| compound | symmetry | case | theory | remark | result | lab value |
|---|---|---|---|---|---|---|
| BiSb3SeTe5 | Cm, No. 8 | 2D slab, 2 layers | PBE+D3 | - | IP 4.8 eV | - |
| Mg2SSe | R3m | (11-20) surface, 4.1 Å film | MACE-MPA-0 (machine-learned potential) | - | surface energy γ 0.4 J m-2 | - |
| LaAu | Cmcm, No. 63 | Y at the La position (Y(La)), 1 in 12 | r²SCAN | - | density of electronic states g(E) within roughly 0.4 eV on either side of the Fermi level 0.746 states/eV per atom | - |
| WSSe | P3m1, No. 156 | - | PBE+D3(BJ) | - | a 3.213 Å; c lattice constant 24.90 Å | - |
| MnFeP2Te6 | R3, No. 146 | 2D slab, 2 layers | LDA | - | electronic density of states at the Fermi level N(E_F) 0.693 states/eV per atom; near-E_F spin polarization -46.29 %; largest atomic spin magnetic moment 2.881 Bohr magnetons | - |
| Hf3Si3P8 | C2, No. 5 | neutral P vacancy (V(P)) (site 4 of 4), 28-atom cell | r²SCAN | - | average outward breathing displacement of the defect's nearest neighbours 0.123 Å; maximum host-atom displacement Δr_max 0.299 Å | - |
| GaAlO3 | R32 | - | r²SCAN+D4 | - | ΔE_f -2.7 eV/atom | - |
| Ga2NP | R3m, No. 160 | Ge at the P position (Ge(P)), 1 in 7 | WC | doubtful: it includes the strain energy of another functional's geometry | substitutional energy 1.6 eV | - |
| Ba2ZnTeO6 | Fm-3m | - | GGA-PBEsol | - | cell volume per atom 13 Å3/atom | - |
| CdTeMoO6 | P-421m | sheet, 1 layer | optB88-vdW | doubtful | directional harmonic mean hole mass ⟨1/m_h*⟩⁻¹ 2.493 mₑ | - |
| PdSe2 | Pa-3 | (100) surface, 9.3 Å film | PET-OMat-S (machine-learned potential) | - | surface energy γ 0.2 J m-2 | - |
| In2GaNSb2 | I-4m2, No. 119 | (100) surface plane, 8.2 Å film | PBE+D3 | doubtful: it includes the strain energy of another functional's geometry | surface energy γ 0.5 J m-2 | - |
| HfIr3Co2RhAs4 | Amm2, No. 38 | - | WC | doubtful: it includes the strain energy of another functional's geometry | alloy formation enthalpy from the Amm2 parent compounds HfIr3Rh3As4 and HfIr3Co3As4 17.20 meV per atom | - |
| ordered Ta0.5Nb0.5Al3 | P4/mmm, No. 123 | W at the Nb position (W(Nb)), 1 in 4 | GGA-PBEsol | - | a 3.818 Å; c lattice constant 8.487 Å; average nearest-neighbor distance at the 12-coordinate dopant site 2.798 Å; change in average atomic volume -0.761 % | - |
| In3Al3PAs5 | P3m1, No. 156 | neutral In vacancy (V(In)) (site 1 of 3), 36-atom cell, from the pure elements | PET-OMat-S (machine-learned potential) | - | E_form 3.9 eV | - |
| V2MnFe | P4/mmm, No. 123 | neutral Mn vacancy (Vac(Mn)), 32-atom cell | r²SCAN | doubtful | density of electronic states g(E) within roughly 0.4 eV on either side of the Fermi level 0.753 states/eV per atom; near-E_F spin polarization 15.88 %; total spin magnetic moment of the cell 4.583 Bohr magnetons; largest atomic spin magnetic moment 1.825 Bohr magnetons | - |
| ordered Ga0.5Al0.5P0.25As0.75 | P1, No. 1 | neutral Ga-on-As antisite (Ga(As)) (site 2 of 3), 32-atom cell, from the pure elements | GGA-PBE | - | E_form 2.4 eV | - |
| MgFe2O4 | Fd-3m | - | PBE+U | not the ground state | magnetic moment 1.4 μB/atom | saturation moment per atom 0.157 μB (spinel, 0 K) |
| ordered In0.25Al0.75As0.25Sb0.75 | R3m, No. 160 | Cd at the In position (Cd(In)), 1 in 4 | r²SCAN | - | a 4.321 Å; c lattice constant 43.03 Å; average nearest-neighbor distance at the 4-coordinate dopant site 2.756 Å; change in average atomic volume -0.536 % | - |
| TiB | Pnma | - | r²SCAN | - | a 6.102 Å; cell length b 3.048 Å; c lattice constant 4.558 Å | a = 6.12, b = 3.06, c = 4.56 Å (diffraction, on the paper's own axes) |
| Cu2TlSe2 | I4/mmm, No. 139 | - | PET-MAD-S 1.6 (machine-learned potential) | - | cell volume per atom 21 Å3/atom | - |
| CdZnSe2 | Cm | (010) surface, 8.3 Å film | GGA-PBEsol | - | surface energy γ 0.3 J m-2 | - |
| HfSi2N4 | Pm, No. 6 | - | LAK | doubtful: it includes the strain energy of another functional's geometry | ΔE_f -1.3 eV/atom | - |
| ordered LiI0.5Cl0.5 | P4/mmm, No. 123 | - | GGA-PBEsol | doubtful: the cell and its end members may not have kept one structure | alloy formation enthalpy from the Fm-3m parent compounds LiCl and LiI 79.33 meV per atom | - |
| PtCuSn2 | Pnnm, No. 58 | (010) surface plane, 10.5 Å film | LDA | doubtful: it includes the strain energy of another functional's geometry | surface energy γ 1.2 J m-2 | - |
| zinc-blende GaSb | F-43m, No. 216 | - | LDA | - | cell volume per atom 28 Å3/atom | - |
| MnRh2O4 | Fd-3m | - | GGA-PBE | not the ground state | cell volume per atom 12 Å3/atom | - |
| ZrTiN2 | R-3m | - | PBEsol+U | - | density of electronic states g(E) within roughly 0.4 eV on either side of the Fermi level 0.372 states/eV per atom | - |
| Fe3NiSi2 | Amm2, No. 38 | (010) surface plane, 5.8 Å film | GGA-PBEsol | - | magnetic moment 1.0 μB/atom | - |
| ordered SnSe0.5Te0.5 | P2_1/m, No. 11 | 2D slab, 2 layers | rev-vdW-DF2 | - | cleavage energy 0.5 J m-2 | - |
| hexagonal diamond Si | P6_3/mmc, No. 194 | (0001) surface plane, 12.7 Å film, hydrogen-capped | SevenNet-0 (machine-learned potential) | - | surface formation energy with respect to the bulk and H2 molecules -0.063 J m-2 | - |
| B2 HfCo | - | - | GGA-PBE | not the ground state; doubtful | magnetic moment 0.4 μB/atom | - |